C10H8O2 (P21): theory against experiment

Volume
- lab: 9.70 Å³/atom (200 K, diffraction)
- calculated, r2SCAN+rVV10: 9.01 Å³/atom